Simulation summary

According to HSE06+D3, CS14 (R-3m) has a computed minimum direct band gap of 3.776 eV and a hole effective mass mh* harmonically averaged over directions of 2.894 m0.
At the r2SCAN level, Ba3Sn2GeF18 (R32) shows a mass per unit volume of 4.263 g/cm³, a nearest-neighbor distance averaged over all atoms of 2.007 Å, an a of 9.531 Å, a lattice parameter c of 15.81 Å and an average nearest-neighbor distance at the 6-coordinate Ba site of 2.646 Å.
According to PBEsol, CoNi3Fe2 (P3m1) has a magnetization M of 1.41 μ_B/atom.
According to AM05, Zr2NbGe2 (P4/mbm) has a DOS within ~0.2 eV of EF of 0.497 states/eV per atom.
According to PET-OMat-S (machine-learned potential), ordered Ba0.5Ca0.5Pb2 (Pnma) (+4.5% biaxial strain parallel to (010), zero out-of-plane strain) has a strain-induced change in total energy of 25.96 meV atom⁻¹ and a mean in-plane normal stress in the tension-positive convention of 2.302 GPa.
According to HSE06, CuInSe2 (Ima2) (C2 order) (remark: doubtful: it includes the strain energy of another functional's geometry) has a ΔEf of -0.56 eV per atom. Measurements on CuInSe2 (I-42d) find a formation enthalpy of -0.52 eV/atom.
According to MACE-MPA-0 (machine-learned potential), FePt7Si2 (I4/mmm) has a VRH shear modulus G of 71.30 GPa, a Young's modulus (Voigt–Reuss–Hill average) of 192.6 GPa, an elastic modulus C11 of 298.4 GPa, an elastic modulus C12 of 185.6 GPa, an elastic modulus C13 of 169.6 GPa and an elastic modulus C33 of 293.4 GPa.
According to SCAN, face-centered cubic vanadium metal (remark: doubtful: it includes the strain energy of another functional's geometry) has an E − E_bcc of 239.1 meV atom⁻¹.
At the r2SCAN level, CsKCuBrCl6 (I-4m2) shows a computed band gap of 0.74 eV.
According to PBEsol, Hf5C4O (Immm) has a V/N of 12.1 Å³/atom.
According to vdW-DF2, Ba2SrCu3As3 (R32) (+1% [11-20] uniaxial strain) has a DOS within ~0.4 eV of EF of 0.269 states/eV per atom.
At the SevenNet-l3i5 (machine-learned potential) level, VNi5 (F-43m) shows a frequency of the lowest Γ-point optical mode (negative values denote imaginary frequencies) of -85.54 cm⁻¹.
At the PBEsol level, In3Y4Fe2 (P2/m) shows a frequency of the lowest Γ-point optical mode (negative values denote imaginary frequencies) of 76.27 cm⁻¹.
According to PBEsol, Ti3Fe2Co (Cm) has a DOS within ~0.2 eV of EF of 0.924 states/eV per atom, a DOS spin polarization near EF of 24.75 % and a maximum local spin moment of 1.875 μ_B.
At the vdW-DF level, NiAg2CuO4 (P2/m) (remark: doubtful: the run may have ended in a false, metastable or unconverged electronic or spin state) shows a magnetization M of 0.07 μ_B/atom.
At the r2SCAN level, Ga2AlN2P (P3m1) (pressure: 5 GPa) shows an a of 3.323 Å, a lattice parameter c of 8.378 Å, a mass per unit volume of 4.672 g/cm³, a nearest-neighbor distance averaged over all atoms of 1.999 Å, a shortest Ga nearest-neighbour distance of 1.941 Å and a maximum distance from Ga to its first-shell neighbors of 2.001 Å.
At the vdW-DF level, Hf3S2Se2Te2 (P3m1) shows a DOS within ~0.2 eV of EF of 0.159 states/eV per atom.
According to PBEsol, Al4B3Sb7 (Imm2) has a bulk modulus of 68 GPa.
At the rev-vdW-DF2 level, ZrTiS4 (P2/m) (+3% biaxial strain in the (100) plane) shows a strain-induced change in total energy of 17.89 meV atom⁻¹ and a mean in-plane normal stress in the tension-positive convention of 4.410 GPa.
According to PBEsol, La2ZnSi (P4/mmm) has a V/N of 24.5 Å³/atom.
At the MACE-MPA-0 (machine-learned potential) level, Sc2CoAl (P4/mmm) shows a bulk modulus of 89 GPa.
At the rev-vdW-DF2 level, BGO (I4/mmm) (+1.5% [110] uniaxial strain) shows a V/N of 12.2 Å³/atom. Experiment gives unstrained Bi4Ge3O12 (I-43d) a volume of 15.22 Å³/atom (diffraction).
According to GAM, MgCd2ZnS4 (P-42m) has a bulk modulus of 53 GPa.
According to PBEsol, NbFeIrNi (Pmmm) (-4.5% biaxial strain in the (001) plane, other dimensions held) has a computed band gap of 0.00 eV.
According to AK13, GaAlTe3 (Cmc2_1) (remark: doubtful) has an electron effective mass m* of 0.38 m0.
According to HSE06, BiS2 (C2/m) (at 4 GPa) has an a of 15.62 Å, a length of lattice vector b of 3.941 Å, a lattice parameter c of 11.00 Å, a mass per unit volume of 6.806 g/cm³, a nearest-neighbor distance averaged over all atoms of 2.429 Å and a shortest S nearest-neighbour distance of 2.025 Å.
According to PET-OMat-S (machine-learned potential), V2NbGa2 (P4/mbm) has a bulk modulus of 156 GPa.
At the r2SCAN level, Ta3Rh5 (Cmmm) (under biaxial strain of -1.2% in the (010) plane) shows a maximum distance from Ta to its first-shell neighbors of 3.041 Å and a lattice strain perpendicular to the (010) planes of 1.368 %.
According to rev-vdW-DF2, Ta3SBr7 (Cm) has a median of the energy distribution of optical transitions of 4.370 eV.
According to HSE06, BaGe2 (P6/mmm) has a DOS within ~0.2 eV of EF of 0.389 states/eV per atom and a mean carrier speed at the Fermi energy of 6.690 10⁵ m/s.
At the r2SCAN+SOC level, Mn3CuAl4 (Pmmm) shows a DOS within ~0.2 eV of EF of 0.571 states/eV per atom, a maximum local spin moment of 2.924 μ_B and a maximum absolute local orbital moment of 0.018 μ_B.
At the HSE06 level, Tl2VSCl5 (I4mm) (under biaxial strain of +2% in the (001) plane) shows a lattice strain perpendicular to the (001) planes of -2.438 %.